ScGe (Cmcm), (001) surface, 9.3 Å film by DFT-PBEsol => density of states within about 0.2 eV of the Fermi level 0.490 states/eV per atom
ZrSSe (C2/m, monoclinic), atomically thin sheet, 2 layers by DFT (LDA) => electron affinity 5.5 eV
SrAgNiAs2(100) surface (I-4m2, tetragonal), 4.3 Å film by DFT-PBEsol => work function 3.7 eV
NbMoB4 (P6/mmm, hexagonal), W_Nb, 1 in 4 by DFT-r2SCAN (remark: doubtful: it includes the strain energy of another functional's geometry) => substitution energy 1.9 eV
fcc palladium(001) surface, 3.9 Å film by DFT-PBE (remark: doubtful: it includes the strain energy of another functional's geometry) => surface energy 1.5 J/m²; vs measured: Pd (fcc, Fm-3m): mean surface energy 2.1 J/m²
ordered SnSe0.5Te0.5(11-20) surface (R-3m, rhombohedral), 8.7 Å film by DFT-PBE => electron affinity 3.9 eV
GeSiO4 (Pmn21), (100) surface, 4.2 Å film by PET-OMAD-S (machine-learned potential) => surface energy 2.3 J/m²
orthorhombic calcium dihydride(100) surface, 14.8 Å film by DFT-PBE => electron affinity 2.2 eV
ordered ZnS0.5Se0.5(11-20) surface (R3m, rhombohedral), 7.8 Å film by DFT-PBE => calculated smallest direct gap 2.243 eV
ordered K0.8Na0.2Cl(001) surface (I4/m, tetragonal), 12.3 Å film by MACE-MPA-0 (machine-learned potential) => surface energy 0.1 J/m²
ordered In0.2Ga0.8P (R3m, rhombohedral) by DFT-PBEsol => electron effective mass 0.13 electron masses
scandium(III) oxide(100) surface (C2/m, monoclinic), 11.3 Å film by DFT-r2SCAN => electron affinity 2.5 eV
Ta2NbWO8 (Pmmm) by DFT-PBEsol => volume 12 Å³ per atom
Hf2ZrCN2(10-10) surface (P-3m1, trigonal), 8.4 Å film by DFT-PBE => density of states within about 0.2 eV of the Fermi level 0.328 states/eV per atom
FeSi-type cobalt monogermanide(001) surface, 7.0 Å film by DFT (LDA) => work function 4.5 eV
CsO3Cl(100) surface (Pmn21, orthorhombic), 6.6 Å film by DFT-PBE => calculated band gap 5.2 eV
Cd2ZnTe3(100) surface (Imm2, orthorhombic), 6.7 Å film by DFT-PBEsol => ionization energy 5.2 eV
hexagonal-diamond germanium, neutral V_Ge, 48-atom cell by DFT (LDA) => calculated gap between filled and empty levels 0.000 eV
ordered Hg0.5Zn0.5S0.5Se0.5(11-20) surface (R3m, rhombohedral), 4.1 Å film by DFT-PBE => surface energy 0.2 J/m²
lanthanum(III) hydride(110) surface (Fm-3m, cubic), 7.8 Å film by DFT-PBEsol => surface energy 0.8 J/m²
Ta3CrTe4Se4, sheet by DFT-r2SCAN (remark: not the ground state) => density of states within about 0.4 eV of the Fermi level 0.394 states/eV per atom, spin polarisation near the Fermi level 11.91 %, largest spin moment on one atom 2.632 μB
wurtzite InN (P63mc), S substituting for N, 12.5% S by DFT-r2SCAN => calculated gap between filled and empty levels 0.000 eV
BiInSb2Te6 (Cm), sheet, 2 layers by PBE+D3(BJ) => mean distance to the nearest neighbour 3.002 Å, height between the outermost atoms 17.39 Å, mean spacing of the layers 9.987 Å
cuprite dicopper oxide by DFT-PBEsol => volume 13 Å³ per atom; vs measured: volume 12.96 Å³/atom (diffraction)
dibarium stannate, slab model of the (001) surface, about 13 Å thick by HSE06@PBE => electron affinity 1.1 eV
elemental chromium, slab model of the (001) surface, about 10 Å thick, with Fe for the outermost Cr by DFT-r2SCAN (remark: doubtful) => magnetic moment 0.6 μB per atom
ScNbInC(10-10) surface (P63mc, hexagonal), 11.3 Å film by SevenNet-0 (machine-learned potential) => surface energy 1.7 J/m²
HgMnO3 (Pm-3m) by DFT-PBE => shear modulus (Hill average) 57.15 GPa, Young's modulus (Hill average) 154.8 GPa, elastic constant C11 230.8 GPa, elastic constant C12 149.6 GPa, elastic constant C44 71.87 GPa, largest spin moment on one atom 2.322 μB
Co2NiSi6(100) surface (Immm, orthorhombic), 3.8 Å film by DFT-PBE => mean distance to the nearest neighbour 2.296 Å, distance between the film's outermost nuclei 2.128 Å, shortest distance between two atoms 2.285 Å
zinc-blende Si0.5Ge0.5(110) surface (F-43m, cubic), 5.9 Å film, hydrogen-capped by DFT-PBEsol => calculated band gap 1.4 eV; vs measured: Si0.5Ge0.5 (alloy, amorphous): optical gap 1.43 eV (film, hydrogenated a-Si,Ge:H, about 50 at.% Ge, magnetron sputtered, Tauc plot)
MgCuAl2 (Cmcm), neutral Al vacancy, 32-atom cell, from the pure elements by PET-OMat-S (machine-learned potential) => formation energy 1.4 eV
silicon(IV) oxide(100) surface (Pna21, orthorhombic), 5.1 Å film by DFT-PBE => mean distance to the nearest neighbour 1.629 Å, distance between the film's outermost nuclei 2.462 Å, shortest distance between two atoms 1.611 Å